DFT results

According to optB88-vdW, In2B5Sb7 (R3m) (remark: doubtful: it includes the strain energy of another functional's geometry) has an E_form of 0.36 eV per atom.
At the TM level, ordered Fr2Se0.5S2.5 (Cm, no. 8) shows an E_form of -0.91 eV per atom.
According to PET-MAD-S 1.6 (machine-learned potential), ordered Hg0.75Zn0.25Se0.5Te0.5 (R3m, no. 160) has an E_form of -0.31 eV per atom.
According to optPBE-vdW, NaMg2GaO4 (I-42m, no. 121) has an E_form of -2.44 eV per atom.
According to WC, Ga4N2PAs (P3m1, no. 156) (remark: doubtful: it includes the strain energy of another functional's geometry) has an E_form of -0.14 eV per atom.
According to AM05, CaZnGa3 (I-4m2, no. 119) has an E_form of -0.39 eV per atom.
At the LDA level, ordered Cd0.5Zn0.5S0.5Se0.5 (Pmn2_1, no. 31) (remark: doubtful: it includes the strain energy of another functional's geometry) shows an E_form of -0.67 eV per atom.
At the vdW-DF level, Pb2SnMgSe4 (Pm) shows an E_form of -0.69 eV per atom.
At the HSE level, A15 Ti3Au (remark: doubtful: it includes the strain energy of another functional's geometry) shows an E_form of -0.35 eV per atom.
At the MACE-MPA-0 (machine-learned potential) level, NbRu (Cmcm, no. 63) shows an E_form of -0.14 eV per atom.
According to GGA-PBEsol, AgSnSb (F-43m, no. 216) has an E_form of 0.03 eV per atom.
At the LDA level, TiAs2O6F2 (P-3m1, no. 164) (remark: doubtful: it relaxed to a cell whose proportions differ from the given one's by over 8%) shows an E_form of -1.99 eV per atom.
According to HSE, MgLi2SnSe3Te (Cm, no. 8) has an E_form of -0.99 eV per atom.
At the r²SCAN level, ordered Cd0.2Zn0.8S0.8Te0.2 (R3m, no. 160) shows an E_form of -0.82 eV per atom.
According to LDA, CaNi4AsP2 (P4/mmm, no. 123) has an E_form of -0.67 eV per atom.
At the GGA-PBEsol level, HfPd (P4/nmm, no. 129) shows an E_form of -0.63 eV per atom. In the lab, HfPd (Cmcm) shows a formation enthalpy of -134.8 kJ/mol, or -0.6986 eV/atom (high-temperature mixing calorimetry at 1400 K).
At the LDA level, LaSCl (Pnma, no. 62) (remark: doubtful: it includes the strain energy of another functional's geometry) shows an E_form of -2.46 eV per atom.
According to r²SCAN, ordered Ga1.5Al0.5O3 (R-3, no. 148) has an E_form of -2.34 eV per atom.
At the MACE-MPA-0 (machine-learned potential) level, TaNi2Ag (P4/mmm) shows an E_form of -0.05 eV per atom.
At the GGA-PBEsol level, Ge5Pb3C6 (Cm, no. 8) shows an E_form of 0.70 eV per atom.
According to GGA-PBEsol, V3N2 (R-3c, no. 167) has an E_form of -1.19 eV per atom.
According to PET-OMat-S (machine-learned potential), TaRhCo4 (F-43m, no. 216) has an E_form of -0.18 eV per atom.
At the SevenNet-l3i5+D3(BJ) (machine-learned potential) level, Y2LuAlO6 (R-3, no. 148) shows an E_form of -3.45 eV per atom.
At the r²SCAN level, SrCu3O4 (P4/mmm, no. 123) (remark: doubtful) shows an E_form of -1.30 eV per atom.